First-principles data

Ag2Ru5 (I4/mmm); N12; heat of formation: 0.23 eV atom⁻¹
bcc Ba, (001) plane strained biaxially by +3%; r2SCAN meta-GGA; electrical resistivity at 300 K: 26.6 micro-ohm cm [experiment: unstrained Ba (Im-3m): resistivity = 36 μΩ cm (293 K, electrical conductivity)]
ZnSiN2 (I-42d); WC; hole effective mass m_h* harmonically averaged over directions: 1.146 m0
MgYIr2Ge2 (P-3m1); DFT (PBEsol); electronic DOS in a window of about ±0.2 eV centered on the Fermi energy: 0.426 states/eV per atom; shear modulus (VRH average): 56.37 GPa; VRH-averaged elastic modulus E: 147.3 GPa; stiffness matrix element C11: 252.2 GPa; stiffness matrix element C12: 107.1 GPa; stiffness matrix element C13: 71.66 GPa
YAlO3 (P3m1), (0001) plane strained biaxially by -1%; MACE-MPA-0 (machine-learned potential); cell volume per atom: 12.9 Å³ per atom [experiment: unstrained YAlO3 (P63/mmc): volume = 12.34 Å³/atom (diffraction)]
GeSi6C (P3m1), +0.5% biaxial strain in the (0001) plane; HSE06 hybrid DFT; cell volume per atom: 18.0 Å³ per atom
MgCuNiAl (F-43m); DFT (PBEsol); Debye temperature (elastic): 454.3 K
Ga3AlAsP3 (Pmm2); r2SCAN meta-GGA; heat of formation: -0.55 eV atom⁻¹
RhCu2Sn (C2/m); HISS; theoretical band gap: 0.00 eV
Ba2LaTaSe6 (R-3); vdW-DF2; stiffness matrix element C44: 4.34 GPa
KBaGaO3 (C2/m); PBEsol+D3(BJ) (remark: doubtful); hole effective mass m_h* harmonically averaged over directions: 1.657 m0
YTiNi4Ga2 (P-6m2); HISS+SOC; cell volume per atom: 14.4 Å³ per atom
AcSBr (P4/nmm), +2.4% strain along [001], no Poisson relaxation; HSE06 hybrid DFT; theoretical band gap: 4.17 eV
AgCd2AlTe4 (I-42m), +3% biaxial strain in the (001) plane, other dimensions held; DFT (PBEsol) (remark: without LO-TO splitting); top zone-centre optical mode: 276 1/cm
CdGeAsP (I212121); r2SCAN meta-GGA; density: 5.072 g/cc; mean distance to the closest neighbouring atom: 2.428 Å; unit-cell parameter a: 5.824 Å; b: 5.906 Å; lattice constant c: 11.08 Å; average distance from P to its 4 nearest neighbors: 2.465 Å
Cd2HfO4 (C2/m), (001) plane strained biaxially by +2.25%; HSE06 hybrid DFT (remark: doubtful: two programs disagree under PBEsol); longest O–neighbour distance in the first coordination sphere: 2.245 Å